Simulation summary

At the PBEsol level, orthorhombic LaBCO (+2% equibiaxial strain in (001)) shows a calculated band gap of 0.00 eV.
At the PBE level, ordered Hf0.25Zr0.75O2 (P-4m2, No. 115) (remark: doubtful) shows a hole mass (harmonic mean over directions) of 1.553 m_e.
According to PBEsol, Mn2CoPdNi4 (Pmmm) has an energy of formation of -0.04 eV per atom.
In the lab, unstrained GaN (wurtzite, P63mc) shows a band gap of 3.4 eV (optical). According to HSE06@PBE, wurtzite GaN (P63mc) (+2% biaxial strain in the (0001) plane) has a calculated smallest direct gap of 2.636 eV.
In the lab, InYO3 (P63cm) shows a band gap of 3.8 eV (powder, diffuse reflectance edge). According to WC, InYO3 (indium yttrium oxide) (P3m1, No. 156) has a calculated band gap of 1.98 eV.
According to PET-OMAD-S (machine-learned potential), ordered In0.75Al0.25P0.875As0.125 (P3m1, No. 156) has a volume of 24.4 Å³ per atom.
In the lab, Fe (Im-3m) shows a volume of 11.78 Å³/atom (diffraction). At the r2SCAN level, bcc elemental iron (Im-3m, No. 229) shows a volume of 11.7 Å³ per atom.
According to PET-MAD-S 1.6 (machine-learned potential), ordered Zr0.5Ti0.5Si0.5Ge0.5 (Pmmm, No. 47) has a volume of 17.0 Å³ per atom.
According to PBEsol, a sheet of Hf2ZrSnSe8 (hafnium zirconium tin selenide) (biaxially strained in plane by +1%) has an energy relative to the unstrained cell of 1.856 meV/atom and a mean in-plane stress, positive in tension of 0.755 N/m.
At the PBE level, AuLi7O4 (gold lithium oxide) (R-3m, No. 166) (pressurized to 4 GPa) shows a change in volume of -6.430 %.
When PdSn4 (Ccce) is measured, a = 6.441 Å (298 K, Bond X-ray diffractometry, on the paper's own axes). At the r2SCAN level, PdSn4 (Ccce) shows a lattice constant a of 6.466 Å, a lattice constant b of 11.61 Å, a lattice constant c of 6.447 Å, a density of 7.979 g/cm³ and a mean distance to the nearest neighbour of 2.805 Å.
According to PBE, Fe2VBP (Cmcm, No. 63) has a largest spin moment on one atom of 1.220 μB.
According to PET-OMAD-S (machine-learned potential), ordered Cd0.2Zn0.8S (R3m, No. 160) has a bulk modulus of 71 GPa.
At the r2SCAN level, the Lu-Ag-Tl compound Lu2AgTl (Fm-3m, No. 225) (pressurized to 3 GPa) (remark: doubtful: the pseudopotential, basis or grid may have caused an error) shows a lowest optical phonon at the zone centre (negative if imaginary) of 71.73 cm⁻¹.
At the PBE level, LaMn2Os2B4 (lanthanum manganese osmium boride) (P4_2, No. 77) shows a net moment of 0.30 μB per atom.
According to PBEsol, Al6As5Sb (Cm, No. 8) has a hole mass (harmonic mean over directions) of 0.274 m_e.